Simulation summary

Crystal, Space group, Case, Functional, Cell volume per atom [Å^3/atom], expt.
Li2BaSnTe4, I-42m, -, HSE06+D3, 31.1, -
AgAuTe, No. 12, -, r2SCAN+rVV10, 24.2, -
K4Nb3O10, I4/mmm, -, DFT-r2SCAN, 14.0, -
D0a NbPt3, -, -, DFT-PBEsol, 15.4, NbPt3 (P21/m): volume 15.35 Å³/atom (diffraction)
Ca6Sn2O, Fm-3m, -, r2SCAN+rVV10, 26.1, -
As4Cd, No. 14, -, r2SCAN+rVV10, 24.1, -
CoFeNi3, No. 123, -, DFT-r2SCAN, 10.8, -
ordered Zr0.75Ti0.25O2, No. 42, -, DFT-r2SCAN, 11.1, -
C2GaNb4Zn, No. 187, -, DFT-r2SCAN, 14.5, -
Ba6OZn2, No. 14, -, r2SCAN+rVV10, 38.5, -
La3Ni3Zn, No. 63, -, DFT-r2SCAN, 21.0, -
Ga3Ni2, No. 164, -, DFT-r2SCAN, 13.6, volume 13.89 Å³/atom (diffraction)
dizirconium silicide (Zr2Si), No. 189, -, DFT-r2SCAN, 19.8, Zr2Si (I4/mcm): volume 19.39 Å³/atom (diffraction)
Hf3NZr, No. 8, -, r2SCAN+rVV10, 18.6, -
Ag2ZnSiS4, Pc, -, DFT-r2SCAN, 20.9, -
Bi8In3GaNb4O28, P2/m, -, DFT-HSE06, 13.6, -
Cl3I4STa3, No. 156, -, HSE06+D3, 25.9, -
pyrochlore yttrium dititanate, -, spin polarisation off, r2SCAN+rVV10, 11.6, "Y2Ti2O7 (Fd-3m): volume 11.70 Å³/atom (293 K, diffraction)"
Cr3Cu2S8Ta, No. 166, -, DFT-r2SCAN, 17.6, -
CuGaHg2Se4, No. 121, -, DFT-PBEsol, 24.9, -
chalcopyrite zinc tin diarsenide, No. 122, spin polarisation off, DFT-r2SCAN, 25.3, ZnSnAs2 (I-42d): volume 25.04 Å³/atom (diffraction)
Al5HfNi2, No. 139, -, DFT-r2SCAN, 14.3, -
AgF6O2SSb, No. 14, -, DFT-r2SCAN, 15.3, -
ZnBeTe2, I-42d, -, DFT-r2SCAN, 25.4, -